DFT results

Q: What does HSE06 give for Sc₃Ge₂SbTe₈ (Cm)?
A: The computed electronic band gap is 1.16 eV.

Q: What does r2SCAN give for Ge₄Si₅O₁₈ (C2)?
A: The computed electronic band gap is 4.66 eV.

Task: estimate the HSE06 result for ZnBeS₂ (I4̄2d).
Answer: computed electronic band gap 4.14 eV

Q: What does HSE06 give for Li3LuAt6 (C2)?
A: The computed electronic band gap is 3.73 eV.

Q: What does r2SCAN give for Sm₄Al₂O₉ (P2₁/c) (remark: 4f levels left out)?
A: The computed electronic band gap is 4.72 eV.

Q: What does HSE06 give for MgZnSb4 (F222)?
A: The computed electronic band gap is 0.95 eV.

Q: What does HSE06 give for SrWON₂ (Amm2)?
A: The computed electronic band gap is 1.47 eV.

Q: What does HSE06 give for Cu₂ZnSnSeS₃ (P1)?
A: The computed electronic band gap is 1.29 eV.

Q: What does r2SCAN give for ZnSi₂C₂ (R3m)?
A: The computed electronic band gap is 0.00 eV.

Task: estimate the HSE06 result for In₃W₂Se₇ (P6̄).
Answer: computed electronic band gap 1.64 eV

In experiments on WO3 (P21/c), the band gap is 2.8 eV (approximate).
Task: estimate the DD-r2SCANH with spin-orbit coupling result for WO3 (Fd-3m).
Answer: computed electronic band gap 4.32 eV

When PbBi2Te4 (R-3m) is measured, the band gap is 0.23 eV (an indirect gap, at 17 K, by angle-resolved photoemission, on a single crystal).
Task: estimate the HSE06 result for rucklidgeite (PbBi₂Te₄).
Answer: computed electronic band gap 0.93 eV

Q: What does r2SCAN+rVV10 give for Sc₅As₄Se (I4/m)?
A: The computed electronic band gap is 0.00 eV.

Task: estimate the r2SCAN result for Mg₂SiB₆ (P6/mmm).
Answer: computed electronic band gap 0.00 eV

In experiments on Zn0.8Mg0.2O (alloy, wurtzite, P63mc), the optical gap is 3.75 eV (film, 300 K, nominal composition, Mg fraction 0.1725 by EDX, Tauc plot of absorption).
Task: estimate the TASK result for MgZn4O5 (P3m1).
Answer: computed electronic band gap 2.30 eV

In the lab, BiTaO4 (phase not stated) shows a band gap of 2.7 eV.
Task: estimate the HSE06 result for BiTaO4 (C2/c).
Answer: computed electronic band gap 4.15 eV

Q: What does r2SCAN give for spinel CuCr₂Te₄?
A: The computed electronic band gap is 0.00 eV.

Task: estimate the HSE06 result for TiWC2 (R-3m).
Answer: computed electronic band gap 0.00 eV

Task: estimate the r2SCAN+U result for CuBe₄CoO₆ (R3m).
Answer: computed electronic band gap 2.44 eV

Q: What does r2SCAN give for NaAl₄W₃Re₄O₂₇ (Pc)?
A: The computed electronic band gap is 0.00 eV.

Task: estimate the r2SCAN result for BiCl₃ (R3̄c).
Answer: computed electronic band gap 2.61 eV

Task: estimate the HSE06 result for Rb₂CdGe (Cmcm).
Answer: computed electronic band gap 0.53 eV

Q: What does rev-vdW-DF2 give for RuBr₂ (P3̄m1)?
A: The computed electronic band gap is 0.72 eV.

Task: estimate the HSE06 result for ScHf₄GaSb₂ (I4/mcm).
Answer: computed electronic band gap 0.00 eV